First-principles data

Crystal & Space group & System & Functional & Remark & Result & experiment \\
\hline
VIr₃ & Pm3̄m, no. 221 & [001] axis strained uniaxially by +3% & HSE06 hybrid DFT & - & density of states within about 0.2 eV of the Fermi energy 0.351 states/eV per atom; Fermi velocity averaged over the Fermi surface 6.465 10⁵ m/s; uniaxial stress (tension positive) 13.63 GPa & - \\
Zr2VAuN & P4/mmm & - & HSE06 hybrid DFT & - & density of states within about 0.2 eV of the Fermi energy 0.437 states/eV per atom & - \\
TiTe2 & P63mc & +1.5% biaxial strain in the (0001) plane & DFT-LDA & - & density of states within about 0.2 eV of the Fermi energy 0.502 states/eV per atom; energy difference ΔE with respect to the unstrained lattice 3.615 meV atom⁻¹; average in-plane stress (tensile positive) 1.468 GPa & - \\
Ta₂W₄Nb & R3̄m, no. 166 & - & r2SCAN+SOC & doubtful: the average over energy may be far from the value at the Fermi level itself, and can even change the other way & density of states within about 0.2 eV of the Fermi energy 0.602 states/eV per atom & - \\
ditantalum silicide & I4/mcm, no. 140 & +2.4% isotropic strain within the (110) plane & HSE06 hybrid DFT & - & density of states within about 0.2 eV of the Fermi energy 0.406 states/eV per atom; energy difference ΔE with respect to the unstrained lattice 23.10 meV atom⁻¹; average in-plane stress (tensile positive) 9.309 GPa & - \\
dicobalt nitride & Pnnm, no. 58 & (001) biaxial strain, ε_∥ = +2.4%, ε_⊥ = 0 & HSE06 hybrid DFT & - & density of states within about 0.2 eV of the Fermi energy 0.442 states/eV per atom; energy difference ΔE with respect to the unstrained lattice 18.72 meV atom⁻¹; average in-plane stress (tensile positive) 13.49 GPa & - \\
InGa₂SbN₄ & R3m, no. 160 & - & AM05 & - & density of states within about 0.2 eV of the Fermi energy 0.391 states/eV per atom & - \\
LaNiAl₄Ge₂ & R3̄m, no. 166 & (0001) biaxial strain, ε_∥ = +2%, ε_⊥ = 0 & AM05 & - & density of states within about 0.2 eV of the Fermi energy 0.250 states/eV per atom & - \\
Sr2GaAuN & P4/mmm & - & r2SCAN meta-GGA & - & density of states within about 0.2 eV of the Fermi energy 0.472 states/eV per atom; free-carrier plasma energy averaged over all directions 4.436 eV; ħω_p,ab 4.545 eV; Drude plasma frequency for light polarized along c 4.212 eV; direction-averaged ρλ 15.90 10⁻¹⁶ Ω m²; ab-plane ρ × λ 14.72 10⁻¹⁶ Ω m² & - \\
HfRu₂In & Fm3̄m, no. 225 & - & DFT (PBEsol) & - & density of states within about 0.2 eV of the Fermi energy 1.082 states/eV per atom; Fermi velocity averaged over the Fermi surface 2.831 10⁵ m/s; Hill shear modulus 84.40 GPa; aggregate Young's modulus Y (VRH) 222.4 GPa; C11 289.1 GPa; C12 159.8 GPa & - \\
Ti₂W₃ & R3̄m, no. 166 & (0001) biaxial strain, ε_∥ = +3%, ε_⊥ = 0 & DFT-LDA & - & density of states within about 0.2 eV of the Fermi energy 1.200 states/eV per atom; energy difference ΔE with respect to the unstrained lattice 41.35 meV atom⁻¹; average in-plane stress (tensile positive) 13.97 GPa & - \\
W₃Cu & Immm, no. 71 & - & DFT-LDA & - & density of states within about 0.2 eV of the Fermi energy 0.710 states/eV per atom; Fermi velocity averaged over the Fermi surface 3.904 10⁵ m/s & - \\
TiHf₂CN₂ & I4mm, no. 107 & - & LDA (VWN) & - & density of states within about 0.2 eV of the Fermi energy 0.327 states/eV per atom & - \\
TiIrRhPb & I-4m2 & - & r2SCAN+SOC & - & density of states within about 0.2 eV of the Fermi energy 0.367 states/eV per atom; Fermi velocity averaged over the Fermi surface 2.540 10⁵ m/s & - \\
RuPtAgAl₃ & Amm2, no. 38 & cell parameters taken from RuPtCuAl₃ & r2SCAN+SOC & - & density of states within about 0.2 eV of the Fermi energy 0.431 states/eV per atom & - \\
niobium monotelluride & P6̄m2, no. 187 & - & MS2 & - & density of states within about 0.2 eV of the Fermi energy 0.644 states/eV per atom; Fermi velocity averaged over the Fermi surface 4.682 10⁵ m/s & - \\
SrSn₅ & P6/mmm, no. 191 & - & WC & - & density of states within about 0.2 eV of the Fermi energy 0.463 states/eV per atom & - \\
Sb₃GaN₂As₂ & Amm2, no. 38 & - & r2SCAN+rVV10 & - & density of states within about 0.2 eV of the Fermi energy 0.141 states/eV per atom & - \\
iron platinum & P4/mmm, no. 123 & cell parameters taken from TaPt & DFT-LDA & - & density of states within about 0.2 eV of the Fermi energy 0.779 states/eV per atom; Fermi velocity averaged over the Fermi surface 4.536 10⁵ m/s; near-E_F spin polarization -46.80 %; maximum local spin moment 3.069 μ_B & FePt (P4/mmm): ordered moment = 2.8 μB (for Fe, by neutron diffraction, on a bulk sample) \\
WAl₃ & P4/mmm, no. 123 & - & DFT (PBEsol) & doubtful & density of states within about 0.2 eV of the Fermi energy 0.509 states/eV per atom; Fermi velocity averaged over the Fermi surface 5.723 10⁵ m/s & - \\
BaCu₂Bi₂ & P4/nmm, no. 129 & - & DFT (PBEsol) & doubtful & density of states within about 0.2 eV of the Fermi energy 0.367 states/eV per atom & - \\
B19 MoRh & Pmma & - & optPBE-vdW & - & density of states within about 0.2 eV of the Fermi energy 0.826 states/eV per atom; Fermi velocity averaged over the Fermi surface 4.853 10⁵ m/s & - \\
NiPTe & P3m1 & - & r2SCAN+rVV10 & - & density of states within about 0.2 eV of the Fermi energy 0.369 states/eV per atom; Fermi velocity averaged over the Fermi surface 7.819 10⁵ m/s & - \\
NbMo₂ & P4/nmm, no. 129 & - & DFT (PBEsol) & - & density of states within about 0.2 eV of the Fermi energy 0.558 states/eV per atom; Hill shear modulus 99.35 GPa; aggregate Young's modulus Y (VRH) 262.5 GPa; C11 430.8 GPa; C12 161.2 GPa; C13 152.9 GPa & - \\
Sr₂AgZn & Amm2, no. 38 & - & r2SCAN meta-GGA & - & density of states within about 0.2 eV of the Fermi energy 0.663 states/eV per atom; Fermi velocity averaged over the Fermi surface 4.429 10⁵ m/s; free-carrier plasma energy averaged over all directions 3.900 eV; direction-averaged ρλ 19.70 10⁻¹⁶ Ω m² & - \\
MgYInCu & F-43m & - & LAK & - & density of states within about 0.2 eV of the Fermi energy 0.323 states/eV per atom; Fermi velocity averaged over the Fermi surface 8.212 10⁵ m/s & - \\
Au2In3Sb & R3m & - & HSE06 hybrid DFT & - & density of states within about 0.2 eV of the Fermi energy 0.303 states/eV per atom & - \\
CaZrPd₂ & P4/mmm, no. 123 & - & LDA (VWN) & - & density of states within about 0.2 eV of the Fermi energy 0.651 states/eV per atom & - \\
Zr₂NbMoN₄ & Pmm2, no. 25 & - & DFT (PBEsol) & - & density of states within about 0.2 eV of the Fermi energy 0.440 states/eV per atom; Hill shear modulus 171.5 GPa; aggregate Young's modulus Y (VRH) 432.9 GPa; Poisson's ratio (Voigt–Reuss–Hill average) 0.262; longitudinal wave velocity of the polycrystalline aggregate 8.079 km s⁻¹; S-wave velocity of the polycrystalline material 4.588 km s⁻¹ & - \\
CaZr2Ni2 & I4/mmm & - & DFT (PBEsol) & - & density of states within about 0.2 eV of the Fermi energy 0.568 states/eV per atom; Hill shear modulus 36.17 GPa; aggregate Young's modulus Y (VRH) 96.02 GPa; C11 160.7 GPa; C12 60.61 GPa; C13 75.27 GPa & - \\
palladium monotelluride & Cmcm, no. 63 & - & r2SCAN+SOC & - & density of states within about 0.2 eV of the Fermi energy 0.416 states/eV per atom; Fermi velocity averaged over the Fermi surface 5.495 10⁵ m/s & - \\
MoMn₂Al & Fm3̄m, no. 225 & -4.5% isotropic strain within the (001) plane & r2SCAN meta-GGA & doubtful & density of states within about 0.2 eV of the Fermi energy 0.485 states/eV per atom; Fermi velocity averaged over the Fermi surface 2.977 10⁵ m/s; near-E_F spin polarization -17.34 %; maximum local spin moment 3.371 μ_B; energy difference ΔE with respect to the unstrained lattice 24.61 meV atom⁻¹; average in-plane stress (tensile positive) -5.566 GPa & - \\